- AlB2-type VB<sub>2</sub> (P6/mmm, No. 191): GGA-PBE a-axis lattice constant 2.996 Å, unit cell dimension c 3.029 Å, mass density 5.116 g/cm3, ⟨d<sub>NN</sub>⟩ 1.920 Å, shortest B nearest-neighbour distance 1.730 Å, distance from B to its farthest first-shell neighbor 1.730 Å; vs expt.: a = 3, c = 3.05 Å (AlB2 type, approximate), density 5.07 g/cm³ (hexagonal, theoretical (X-ray) density)
- Al<sub>2</sub>CuAg (P4/mmm, No. 123): GGA-PBE mass density 6.118 g/cm3, ⟨d<sub>NN</sub>⟩ 2.674 Å, a-axis lattice constant 2.863 Å, unit cell dimension c 7.464 Å, Ag-site bond length averaged over the 8 nearest neighbours 2.884 Å
- LuGa2AlS6 (R3), +1.5% biaxial strain in the (0001) plane: GGA-PBEsol a-axis lattice constant 6.350 Å, unit cell dimension c 16.72 Å, mass density 4.553 g/cm3, ⟨d<sub>NN</sub>⟩ 2.406 Å, shortest Lu nearest-neighbour distance 2.624 Å, distance from Lu to its farthest first-shell neighbor 2.674 Å
- Ta<sub>3</sub>HfSi<sub>8</sub> (Amm2, No. 38): optB88-vdW density of states N(E) averaged over approximately E<sub>F</sub> ± 0.4 eV 0.420 states/eV per atom
- PdCo<sub>3</sub> (Imm2, No. 44), FM: DFT-LDA net magnetization 1.35 μB per atom
- MoSi2-type Al<sub>2</sub>Fe (I4/mmm, No. 139): MACE-MPA-0 (machine-learned potential) lowest ω<sub>opt</sub>(Γ) (< 0 if imaginary) 227.7 cm^-1
- cubic perovskite TiBaO<sub>3</sub>, starting from the Pm-3m structure: GGA-PBEsol volume per atom 12.5 Å³/atom; vs expt.: volume 13.61 Å³/atom (diffraction)
- ZrVSiGe (Pmm2), at 10 GPa: GGA-PBEsol volume per atom 15.0 Å³/atom
- VO<sub>2</sub> (I4/mmm, No. 139): r²SCAN volume per atom 23.3 Å³/atom; vs expt.: VO2 (P21/c): volume 9.79 Å³/atom (diffraction)
- In3Ga3As5Sb (Cm), +0.75% uniaxial strain along [010]: GGA-PBE volume per atom 27.7 Å³/atom
- Cu<sub>3</sub>VTi<sub>2</sub> (P3m1, No. 156), at p = 15 GPa: GGA-PBE density of states N(E) averaged over approximately E<sub>F</sub> ± 0.2 eV 0.827 states/eV per atom
- ZnCl<sub>2</sub>, nanosheet: r2SCAN+D3(BJ) computed minimum direct energy gap 5.426 eV
- Mg4SeTe3 (R3m): PET-MAD-S 1.6+D3(BJ) (machine-learned potential) E<sub>f</sub> -1.15 eV per atom
- V<sub>2</sub>TiWSi<sub>4</sub> (Pmm2, No. 25), under biaxial strain of -0.75% in the (100) plane: GGA-PBEsol volume per atom 13.6 Å³/atom
- Mo<sub>3</sub>WS<sub>2</sub>Se<sub>6</sub> (Cm, No. 8), under biaxial strain of -1.5% in the (100) plane: GFN1-xTB (tight binding) (remark: doubtful: it relaxed to a cell whose proportions differ from the given one's by over 8%) hole conductivity effective mass (directional harmonic mean) 0.976 m0, strain energy per atom 4.703 meV per atom, mean in-plane stress σ<sub>∥</sub> (positive = tensile) -2.695 GPa
- AlBiO<sub>3</sub> (Pmm2, No. 25): revPBE+D3(BJ) computed band-gap energy 0.00 eV
- Si5C4Ge (Imm2), -3% uniaxial strain along [010], other dimensions held: rev-vdW-DF2 computed band-gap energy 0.00 eV
- InScN<sub>2</sub> (R-3m, No. 166), under biaxial strain of +1% in the (0001) plane: GGA-PBE a-axis lattice constant 3.305 Å, unit cell dimension c 31.63 Å, mass density 6.254 g/cm3, ⟨d<sub>NN</sub>⟩ 2.305 Å, shortest Sc nearest-neighbour distance 2.273 Å, distance from Sc to its farthest first-shell neighbor 2.304 Å
- MoSeTe, nanosheet: r²SCAN mean 2D Young's modulus 90.98 N/m
- In<sub>5</sub>Sb<sub>4</sub>Bi (I-4m2, No. 119): GGA-PBE volume per atom 37.2 Å³/atom
- Ca2CdZnO4 (Pm): HSE06@PBE computed minimum direct energy gap 2.976 eV
- SnGeS<sub>3</sub>Se (P1, No. 1), under biaxial strain of -1.5% in the (001) plane: r²SCAN computed minimum direct energy gap 2.321 eV
- W<sub>4</sub>VSi<sub>10</sub> (I4/mmm, No. 139), at p = 4 GPa: DFT-LDA density of states N(E) averaged over approximately E<sub>F</sub> ± 0.4 eV 0.210 states/eV per atom
- GeSi<sub>5</sub> (Imm2, No. 44), uniaxially strained by +3% along [001]: CHGNet 0.3.0 (machine-learned potential) (remark: without LO-TO splitting) highest-frequency Γ mode without LO–TO splitting 383 cm^-1